| formula | space group | expt. | theory | remark | atomic volume [Å3/atom] |
|---|---|---|---|---|---|
| YbAgGe | P-62m | volume 19.81 Å³/atom (diffraction) | OFR2 | - | 20.0 |
| scheelite strontium tungstate | I4<sub>1</sub>/a | - | revPBE+D3 | - | 14.9 |
| bismuth oxyiodate (BiO(IO<sub>3</sub>)) | Pca2<sub>1</sub> | volume 14.96 Å³/atom (296 K, diffraction) | vdW-DF-cx | - | 14.7 |
| B2 LuIr | Pm-3m | volume 18.46 Å³/atom (diffraction) | DFT (PBE) | - | 19.0 |
| CsCl-type TmCd | Pm-3m | volume 24.21 Å³/atom (diffraction) | BEEF-vdW | - | 25.6 |
| hafnium indium carbide MAX phase | - | - | revPBE | - | 18.1 |
| stannite copper zinc germanium selenide | I-42m | volume 21.73 Å³/atom (diffraction) | DFT (PBE) | - | 22.6 |
| Cd<sub>12</sub>Ge<sub>17</sub>B<sub>8</sub>O<sub>58</sub> | P-4 | volume 11.02 Å³/atom (293 K, diffraction) | r2SCAN0 | - | 10.9 |
| rutile GeO2 | P42/mnm | volume 9.20 Å³/atom (diffraction) | r2SCAN meta-GGA | - | 9.3 |
| cubic double perovskite barium zinc tungstate | - | volume 13.37 Å³/atom (diffraction) | revPBE | - | 14.1 |
| ytterbium titanate (Yb<sub>2</sub>Ti<sub>2</sub>O<sub>7</sub>) | Fd-3m | volume 11.68 Å³/atom (diffraction) | BLYP | - | 12.1 |
| wurtzite ZnS | P63mc | volume 19.81 Å³/atom (diffraction) | vdW-DF3-opt2 | - | 19.7 |
| EuMg<sub>2</sub>Sb<sub>2</sub> | P-3m1 | volume 29.49 Å³/atom (diffraction) | LAK | - | 30.6 |
| CdO | Fm-3m | volume 12.94 Å³/atom (diffraction) | PBE0 | - | 13.0 |
| cesium hydroxide (CsOH) | Cmc2<sub>1</sub> | - | HSEsol | - | 17.6 |
| Gd<sub>3</sub>Ga<sub>5</sub>O<sub>12</sub> garnet | - | volume 11.87 Å³/atom (diffraction) | r2SCAN meta-GGA | - | 11.9 |
| almandine (Fe<sub>3</sub>Al<sub>2</sub>Si<sub>3</sub>O<sub>12</sub>) | - | volume 9.54 Å³/atom (100 K, diffraction) | r2SCAN+U, at 300 K with vibrations | - | 9.7 |
| delta-yttrium dihydride | Fm-3m | volume 11.71 Å³/atom (diffraction) | HSEsol | - | 11.4 |
| iodine monochloride (ICl) | P2<sub>1</sub>/c | volume 35.72 Å³/atom (diffraction) | revPBE+D3 | - | 33.1 |
| osmium ditelluride (OsTe<sub>2</sub>) | Pa-3 | volume 21.81 Å³/atom (diffraction) | HSE06+D3 | - | 21.0 |
| praseodymium hexaboride (PrB<sub>6</sub>) | Pm-3m | volume 10.00 Å³/atom (diffraction) | vdW-DF2 | - | 10.4 |
| Mg3Al2Si3O12 | Ia-3d | volume 9.40 Å³/atom (298 K, diffraction) | vdW-DF3-opt2 | - | 9.5 |
| yttrium tritelluride (YTe<sub>3</sub>) | Cmcm | - | BLYP | it relaxed far from the starting structure | 48.2 |
| R-phase bismuth ferrite | - | volume 12.40 Å³/atom (10 K, diffraction) | vdW-DF2 | - | 13.6 |
| nickel orthosilicate spinel | - | volume 9.30 Å³/atom (293 K, diffraction) | optB88-vdW | - | 9.5 |
| zinc-blende copper(I) bromide | - | volume 23.09 Å³/atom (diffraction) | PBE+D3 | - | 22.3 |
| CaB3O3(OH)5·4H2O | P21/c | - | rev-vdW-DF2 | it relaxed far from the starting structure | 8.2 |
| NaCl-type ytterbium monoselenide | - | volume 26.09 Å³/atom (diffraction) | rev-vdW-DF2 | - | 24.3 |
| antiferroelectric orthorhombic lead hafnate | - | volume 13.97 Å³/atom (diffraction) | optB86b-vdW | - | 14.1 |
| CaTi2O4-type magnesium chromite | - | MgCr2O4 (Fd-3m): volume 10.33 Å³/atom (diffraction) | HSE06 hybrid DFT | - | 9.3 |
| tiemannite (mercury selenide) | - | volume 28.07 Å³/atom (diffraction) | r2SCAN+D4 | - | 29.2 |
| scandium chloride (ScCl<sub>3</sub>) | R-3 | volume 26.11 Å³/atom (293 K, diffraction) | HSE06 hybrid DFT | - | 31.4 |